DFT results

When ordered W0.5Mo0.5S2 in P-3m1, no. 164 is calculated with GGA-PBE, the calculated direct gap Eg,dir is 1.468 eV. Experimentally, W0.5Mo0.5S2 (alloy, 2H, P63/mmc) has a smallest direct gap of 1.94 eV (80 K, reflectance spectroscopy). We ran HSE06@PBE on ordered Ge1.5Si1.5N4 in Pm, no. 6 (under biaxial strain of +1.5% in the (001) plane) and found that its calculated direct gap Eg,dir is 4.720 eV.